[MACE-MPA-0 (machine-learned potential)] LaSc₂ZnN in No. 123: K0 = 84 GPa
[BEEF-vdW] BaIrGa₂ in No. 194 (remark: doubtful: it includes the strain energy of another functional's geometry): ΔHf = -0.49 eV/atom
[TM] HgInAs in No. 12: near-Fermi-level density of states (DOS, window half-width ≈ 0.2 eV) = 0.356 states/eV per atom
[SCAN] TaS₂ in No. 166, external pressure of 1.5 GPa: near-Fermi-level density of states (DOS, window half-width ≈ 0.2 eV) = 0.491 states/eV per atom
[optB88-vdW] Sb2InSn in P4/mmm, -2% biaxial strain in the (001) plane (remark: doubtful: the k-mesh, or the interpolation on it, may be too coarse): near-Fermi-level density of states (DOS, window half-width ≈ 0.2 eV) = 0.574 states/eV per atom, average Fermi velocity = 8.052 10⁵ m/s
[DFT (PBEsol)] ZrSiO₄ in No. 47: cell volume per atom = 10.5 A^3/atom; vs observed: ZrSiO4 (I41/amd): volume 10.94 Å³/atom (diffraction)
[DD-RSH-CAM] C₅H₇N₃O₃ in No. 14, external pressure of 4 GPa: calculated band gap Eg = 4.40 eV
[DFT (PBEsol)] Zr₃Te in No. 82: near-Fermi-level density of states (DOS, window half-width ≈ 0.4 eV) = 0.830 states/eV per atom, Voigt–Reuss–Hill shear modulus = 42.69 GPa, isotropic Young's modulus in the Voigt–Reuss–Hill (VRH) scheme = 114.0 GPa, elastic stiffness constant C11 = 167.1 GPa, elastic stiffness constant C12 = 105.2 GPa, elastic stiffness constant C13 = 74.82 GPa
[r2SCAN meta-GGA] Ca₃FeNb₂O₉ in No. 164, external pressure of 12 GPa: magnetic moment = 0.27 μ_B/atom
[MACE-MPA-0+D3(BJ) (machine-learned potential)] Cu₃NbSeTe₃ in No. 160: cell volume per atom = 24.4 A^3/atom
[DD-r²SCANH] BaGa2Se4 in Cccm, +1.5% biaxial strain in the (010) plane: calculated direct gap Eg,dir = 3.459 eV
[DFT (PBEsol)] CsRb₂MnO₄ in No. 82: ΔHf = -1.68 eV/atom
[PET-OMat-S (machine-learned potential)] AgCuBrI in P3m1 (remark: without LO-TO splitting): highest-frequency Γ mode without LO–TO splitting = 147 1/cm
[HSE06 hybrid DFT] In₆AlGaPtO₈ in No. 216: calculated direct gap Eg,dir = 1.822 eV
[HSE06+D3] C₂H₇N₃S₂ in No. 2: mass density = 1.644 g/cm^3, nearest-neighbor distance averaged over all atoms = 1.187 Å, lattice constant a = 4.589 Å, lattice parameter b = 6.955 Å, lattice parameter c = 8.893 Å, mean first-shell distance ⟨R⟩ for the S site = 1.686 Å
[TASK] C₂H₇NS in No. 9, external pressure of 4.5 GPa: hole effective mass (harmonic mean over directions) = 1.157 m₀
[DFT-LDA] Mn3NP in Cmcm, no spin (remark: doubtful: it includes the strain energy of another functional's geometry): energy referenced to the solution from a ferromagnetic initial guess = -220.0 meV per Mn atom
[DFT (PBEsol)] Ta₆HfRu in No. 139: near-Fermi-level density of states (DOS, window half-width ≈ 0.2 eV) = 0.945 states/eV per atom
[DFT-LDA] Cu₃AgPb₂Te₆ in No. 1: near-Fermi-level density of states (DOS, window half-width ≈ 0.4 eV) = 0.525 states/eV per atom
[r2SCAN meta-GGA] MnCo2Pd9 in P4/mmm: minimum optical phonon frequency ω_min at the Γ point (imaginary modes negative) = 69.63 1/cm
[N12] VCuCd₂ in No. 123, at the lattice parameters of VCuGa₂: near-Fermi-level density of states (DOS, window half-width ≈ 0.2 eV) = 0.876 states/eV per atom, average Fermi velocity = 2.652 10⁵ m/s, spin polarization near the Fermi level = -32.52 %, maximum site-projected spin moment = 0.789 Bohr magnetons, Poisson's ratio from the Hill-averaged bulk and shear moduli = 0.376, vL (polycrystal) = 5.894 km s⁻¹
[evGW0@PBEsol] SrAsP₂ in No. 2, at the lattice parameters of BaAsP₂: calculated direct gap Eg,dir = 1.656 eV
[rev-vdW-DF2] Xe in Fm-3m: Voigt–Reuss–Hill shear modulus = 2.00 GPa, isotropic Young's modulus in the Voigt–Reuss–Hill (VRH) scheme = 4.98 GPa, energy relative to hcp = 0.05 meV atom⁻¹, Poisson's ratio from the Hill-averaged bulk and shear moduli = 0.245
[HSE06 hybrid DFT] Ba₂FeZnN in No. 123 (remark: not the ground state; doubtful): ΔHf = 0.13 eV/atom